harmonic phonons in HSE06 (as a correction to r2SCAN's) run on Li2O2 (space group P-62m), element: Li finished: lowest zone-center optical phonon frequency (HSE06, imaginary shown as negative) = 88 1/cm, highest Γ-point phonon frequency without LO-TO splitting (HSE06) = 959 1/cm, HSE06 frequency of the lowest cell-doubling zone-boundary mode (imaginary modes shown as negative) = 76 1/cm, minimum phonon frequency ω_min from the HSE06 hybrid functional (negative if imaginary, otherwise 0) = 0 1/cm, highest HSE06 phonon frequency = 959 1/cm, average phonon frequency (HSE06) = 398 1/cm; vs observed: Li2O2 (P63/mmc): highest zone-centre phonon = 790 cm⁻¹ (powder, Raman)